{"compound": "Ag3ZnAl6", "space_group": "P-3m1", "system": "(10-10) surface, 7.6 Å film", "method": "PBEsol", "work function φ [eV]": 4.15}
{"compound": "HfO2", "space_group": "P42/nmc", "system": "(100) surface, 3.6 Å film", "method": "PBE0@PBE", "remark": "doubtful: the cells may differ in a second way, such as a distortion that only some of them made, so their differences needn't come from the stated change", "computed E_g [eV]": 6.30, "measured": "HfO2 (phase not stated): band gap = 6.0 eV (gate dielectric)"}
{"compound": "PbBiAsO6", "space_group": "P312", "method": "LDA", "computed E_g [eV]": 0.77}
{"compound": "Bi2 Ge1 Rh3", "space_group": "Cmc21", "system": "(010) surface plane, film 10.1 angstroms in thickness", "method": "r2SCAN", "mean nearest-neighbour distance [Å]": 2.519, "z_max − z_min of the slab's atomic positions [Å]": 8.932, "smallest interatomic separation [Å]": 2.381}
{"compound": "α-ditantalum carbide", "system": "In_{Ta}, 1-in-18 replacement", "method": "HSE06", "remark": "doubtful: it includes the strain energy of another functional's geometry", "substitutional energy [eV]": 3.70}
{"compound": "brownmillerite C2A", "system": "Sb_{Ca}, 1-in-8 replacement", "method": "mTASK", "net spin magnetization integrated over the cell [Bohr magnetons]": 1, "largest on-site spin moment [Bohr magnetons]": 0.326}
{"compound": "Ca4AuZn", "space_group": "P4/mmm", "method": "MACE-MPA-0 (machine-learned potential)", "ΔE_f [eV per atom]": -0.37}
{"compound": "Ag1 Au2", "space_group": "Pnma", "system": "(100) surface plane, film 11.6 angstroms in thickness", "method": "EAM (force field)", "specific surface energy [J/m^2]": 1.17}
{"compound": "La1 Sc1 Zn2", "space_group": "P4/mmm", "system": "(110) surface plane, film 4.9 angstroms in thickness", "method": "HSE06", "remark": "doubtful: it includes the strain energy of another functional's geometry", "specific surface energy [J/m^2]": 1.06}
{"compound": "KS", "space_group": "P-62m", "system": "N substituting for S (site 1 of 2), 1 in 18", "method": "r2SCAN", "substitutional energy [eV]": 3.56}
{"compound": "LaFAt2", "space_group": "R3m", "system": "sheet, 3 layers", "method": "LDA", "remark": "doubtful: the result may have an error that comes from the set-up or the analysis", "ionization energy [eV]": 5.89}
{"compound": "lithium hexafluorostannate (Li2SnF6)", "space_group": "P42/mnm", "system": "H_{i}^0, 36-atom host supercell, chemical potentials taken from the elemental phases", "method": "SG4", "remark": "doubtful: it includes the strain energy of another functional's geometry", "ΔE_f [eV]": 1.68}
{"compound": "Fe1 K1 S1 Se1", "space_group": "P2", "system": "V_{Fe}^0 (site 2 of 2), 48-atom simulation cell", "method": "r2SCAN", "average nearest-neighbor outward relaxation at the defect site [Å]": -0.145, "maximum atomic displacement in the host lattice [Å]": 0.773}
{"compound": "InGaAlSb3", "space_group": "Pm", "system": "Cd substituting for Al (site 2 of 2), 1 in 4", "method": "r2SCAN", "substitutional energy [eV]": 0.68}
{"compound": "Pb4SSe2Te", "space_group": "P4/mmm", "system": "(110) surface, 6.2 Å film", "method": "HISS+SOC", "E_vac − E_CBM [eV]": 3.39}
{"compound": "Ta2 Te3", "space_group": "P21/m", "method": "r²SCAN+D3(BJ)", "mean density of states in a window of roughly ±0.2 eV centred on E_F [states/eV per atom]": 0.348}
{"compound": "Zn3SeTe2", "space_group": "P63mc", "method": "LDA", "hole conductivity effective mass (directional harmonic mean) [m0]": 0.189}
{"compound": "dichromium boride (Cr2B)", "space_group": "I4/mcm", "system": "(101) surface plane, film 8.1 angstroms in thickness", "method": "r2SCAN", "work function φ [eV]": 4.28, "measured": "Cr2B (phase not stated): work function = 2.58 eV (298 K)"}
{"compound": "rhombohedral divanadium trioxide", "system": "(11-20) surface plane, film 4.8 angstroms in thickness", "method": "PBEsol", "remark": "doubtful", "work function φ [eV]": 4.08, "measured": "V2O3 (R-3c): work function = 4.9 eV (photoemission spectroscopy)"}
{"compound": "Co1 Fe3 Ta2", "space_group": "P63/mmc", "system": "(10-10) surface plane, film 12.2 angstroms in thickness", "method": "LDA", "remark": "doubtful: it includes the strain energy of another functional's geometry", "specific surface energy [J/m^2]": 3.63}
{"compound": "I6 Mg1 Pb2", "space_group": "C2/m", "method": "rVV10", "remark": "without LO-TO splitting", "top zone-centre optical mode [cm-1]": 189}
{"compound": "WZ indium monophosphide", "method": "r2SCAN", "lattice parameter a [Å]": 4.168, "cell parameter along the c axis [Å]": 6.842, "crystal density [g/cm^3]": 4.704, "mean nearest-neighbour distance [Å]": 2.555, "average distance from P to its 4 nearest neighbors [Å]": 2.557, "measured": "InP (P63mc): a = 4.142, c = 6.801 Å (nanostructure, X-ray diffraction); InP (cubic, F-43m): density = 4.79 g/cm³"}
{"compound": "In3GaTe4", "space_group": "Cmmm", "system": "Hg substituting for Ga, 1 in 4", "method": "mTASK", "mean density of states in a window of roughly ±0.4 eV centred on E_F [states/eV per atom]": 0.365}
{"compound": "aluminate sodalite Cd4Al6O12Te", "system": "Al_{Cd}^0, 46-atom host supercell, chemical potentials taken from the elemental phases", "method": "r2SCAN", "ΔE_f [eV]": -0.95}